Simulation summary

With PBE+D3, we obtain for tetragonal scheelite BVO a cell volume per atom of 12.8 Å³ per atom. Experiment gives BiVO4 (Pbcn) a volume of 13.46 Å³/atom (diffraction).
With RPBE, we obtain for beryllium telluride (F-43m) a bulk modulus K of 52 GPa. Experiment gives it a bulk modulus of 66.8 GPa (zinc blende (B3), powder, 300 K).
With MS2, we obtain for Ba2HgS5 (Pnma) a cell volume per atom of 27.9 Å³ per atom. In the lab, it shows a volume of 27.67 Å³/atom (293 K, diffraction).
With LAK, we obtain for inyoite (CaB3O3(OH)5·4H2O) a G (polycrystalline average) of 14.9 GPa, a polycrystalline Young's modulus E of 38.9 GPa, a polycrystalline Poisson's ratio ν of 0.309, a C11 of 59.3 GPa, a C12 of 20.4 GPa and a C13 of 25.0 GPa.
Calculations on AsSeI (P21/c) with HSE06+D3 yield a theoretical E_g^dir of 1.98 eV.
Calculations on dolomite (calcium magnesium carbonate) (single point on the r2SCAN geometry) with RPA yield a cohesive energy E_coh of 5.53 eV/atom.
Calculations on cesium antimony bromide (P-3m1) with AM05 yield a ΔH_f of -1.18 eV/atom.
Calculations on orthorhombic nickel monosilicide (Pnma) with AM05 yield a cell volume per atom of 11.7 Å³ per atom. As measured, it has a volume of 12.15 Å³/atom (diffraction).
With vdW-DF2, we obtain for HoIr (Pm-3m) a cell length a of 3.500 angstrom. When HoIr (Pm-3m) is measured, a = 3.383 Å (CsCl type).
With revTPSS, we obtain for Na2CdGe2S6 (Cc) a cell length a of 7.413 angstrom, a b-axis lattice constant of 12.758 angstrom, a length of lattice vector c of 11.654 angstrom and a beta of 99.25 deg.
With B3LYP, we obtain for neodymium scandate (Pnma) a static dielectric constant ε_0 of 24.7. Experiment gives it a static permittivity of 27 (perovskite, polycrystal).
Calculations on B33 HfPt (Cmcm) with vdW-DF2 yield a cell volume per atom of 20.4 Å³ per atom. When HfPt (Pm-3m) is measured, the volume is 16.85 Å³/atom (diffraction).
With B3LYP, we obtain for Heusler Co2TiAl (Fm-3m) (remark: in its own antiferromagnetic order) a magnetic moment per atom of 0.00 μB per atom. As measured, it has a saturation moment per atom of 0.175 μB (L2_1).
Calculations on sodium ferrite (Pna21) with r2SCAN+U yield a cell volume per atom of 13.6 Å³ per atom. As measured, it has a volume of 13.60 Å³/atom (diffraction).
Calculations on Sr-122 (I4/mmm) with revTPSS (remark: in its own antiferromagnetic order) yield a magnetic moment per atom of 0.00 μB per atom.
With DFT (r2SCAN), we obtain for Cu2SnS3 (Cc) a cell volume per atom of 20.0 Å³ per atom. As measured, it has a volume of 20.11 Å³/atom (diffraction).